Simulation summary

Cu2SnTe3 [Imm2] / PBEsol (remark: without LO-TO splitting) / highest-frequency Γ mode without LO–TO splitting 184 cm-1
BeCdSi2As4 [I-4], -0.75% uniaxial strain along [001] / PBEsol (remark: without LO-TO splitting) / highest-frequency Γ mode without LO–TO splitting 478 cm-1
SnBe2SiP4 [No. 82], +3% biaxial strain in the (001) plane, other dimensions held / r2SCAN (remark: without LO-TO splitting) / highest-frequency Γ mode without LO–TO splitting 539 cm-1
AuAgSn4 [P2/m] / HSE06 (remark: without LO-TO splitting) / highest-frequency Γ mode without LO–TO splitting 137 cm-1
RaP2O6 [No. 162] / r2SCAN+D3(BJ) (remark: without LO-TO splitting) / highest-frequency Γ mode without LO–TO splitting 915 cm-1
Zn2Mg2STe3 [No. 8] / MACE-MPA-0 (machine-learned potential) (remark: without LO-TO splitting) / highest-frequency Γ mode without LO–TO splitting 305 cm-1
CaF2-type nickel disilicide / GFN1-xTB (tight binding) (remark: without LO-TO splitting) / highest-frequency Γ mode without LO–TO splitting 185 cm-1
Zn3NF3 [No. 221] / PET-MAD-S 1.6 (machine-learned potential) (remark: without LO-TO splitting) / highest-frequency Γ mode without LO–TO splitting 478 cm-1
hafnium disulfide [No. 186] / LDA (remark: without LO-TO splitting) / highest-frequency Γ mode without LO–TO splitting 332 cm-1; vs experiment: HfS2 (P-3m1): highest zone-centre phonon 336 cm⁻¹ (single crystal, Raman scattering)
Ga2Cu2Se3Te [No. 5], +3.6% shear strain between [100] and [010] / SevenNet-l3i5 (machine-learned potential) (remark: without LO-TO splitting) / highest-frequency Γ mode without LO–TO splitting 226 cm-1
rutile vanadium dioxide, at 4.5 GPa / LDA (remark: without LO-TO splitting) / highest-frequency Γ mode without LO–TO splitting 702 cm-1; vs experiment: VO2 (low-temperature phase, P21/c) at ambient pressure: highest zone-centre phonon 710 cm⁻¹ (infrared-active, E perpendicular to a_m, infrared spectroscopy)
AlZnBSe4 [No. 82] / r2SCAN (remark: without LO-TO splitting) / highest-frequency Γ mode without LO–TO splitting 574 cm-1
Au3Mo [No. 194] / PBEsol (remark: without LO-TO splitting) / highest-frequency Γ mode without LO–TO splitting 200 cm-1
GaVTa [No. 74], +1% biaxial strain in the (100) plane / PBEsol (remark: without LO-TO splitting) / highest-frequency Γ mode without LO–TO splitting 396 cm-1
Al2GaYN4 [No. 25], +2.4% uniaxial strain along [010] / MACE-MPA-0+D3(BJ) (machine-learned potential) (remark: without LO-TO splitting) / highest-frequency Γ mode without LO–TO splitting 687 cm-1
rhombohedral alite (tricalcium silicate) / rigid-ion Morse (force field) (remark: without LO-TO splitting) / highest-frequency Γ mode without LO–TO splitting 972 cm-1
Al3InSb4 [No. 156], +2% biaxial strain in the (11-20) plane / PET-OMat-S (machine-learned potential) (remark: without LO-TO splitting) / highest-frequency Γ mode without LO–TO splitting 296 cm-1
wolframite-type scandium niobate / r2SCAN (remark: without LO-TO splitting) / highest-frequency Γ mode without LO–TO splitting 821 cm-1
Al2InP2Sb [No. 156] / PET-MAD-S 1.6 (machine-learned potential) (remark: without LO-TO splitting) / highest-frequency Γ mode without LO–TO splitting 414 cm-1
Cu2CdSiSe2Te2 [Fmm2] / PET-OMAD-S (machine-learned potential) (remark: without LO-TO splitting) / highest-frequency Γ mode without LO–TO splitting 372 cm-1
CuCaF6 [No. 148], +1.6% biaxial strain in the (0001) plane, other dimensions held / r2SCAN (remark: without LO-TO splitting) / highest-frequency Γ mode without LO–TO splitting 566 cm-1
AlIn4Sb5 [No. 160] / PET-OMat-S (machine-learned potential) (remark: without LO-TO splitting) / highest-frequency Γ mode without LO–TO splitting 293 cm-1
Cd2Zn4S3Se3 [P3m1] / HSE06 (remark: without LO-TO splitting) / highest-frequency Γ mode without LO–TO splitting 324 cm-1
K2GeH6 [No. 225], on the lattice of K2SiH6 / PBEsol (remark: without LO-TO splitting) / highest-frequency Γ mode without LO–TO splitting 1658 cm-1
fluorite-type Sn2Pt / PBEsol (remark: without LO-TO splitting) / highest-frequency Γ mode without LO–TO splitting 145 cm-1
FeB-type hafnium monosilicide / PET-MAD-S 1.6 (machine-learned potential) (remark: without LO-TO splitting) / highest-frequency Γ mode without LO–TO splitting 416 cm-1
RbB2NbO6 [No. 148] / PBEsol (remark: without LO-TO splitting) / highest-frequency Γ mode without LO–TO splitting 1209 cm-1
TlClBr2 [No. 1] / r2SCAN+D3(BJ) (remark: without LO-TO splitting) / highest-frequency Γ mode without LO–TO splitting 222 cm-1
CuTiB [No. 63] / PET-OMAD-S (machine-learned potential) (remark: without LO-TO splitting) / highest-frequency Γ mode without LO–TO splitting 850 cm-1
NbLu2LiO6 [No. 146] / SevenNet-0+D3(BJ) (machine-learned potential) (remark: without LO-TO splitting) / highest-frequency Γ mode without LO–TO splitting 702 cm-1
CaSn2N2 [R-3m] / LDA (remark: without LO-TO splitting) / highest-frequency Γ mode without LO–TO splitting 555 cm-1
Al7N4Sb3 [No. 160] / SevenNet-0 (machine-learned potential) (remark: without LO-TO splitting) / highest-frequency Γ mode without LO–TO splitting 666 cm-1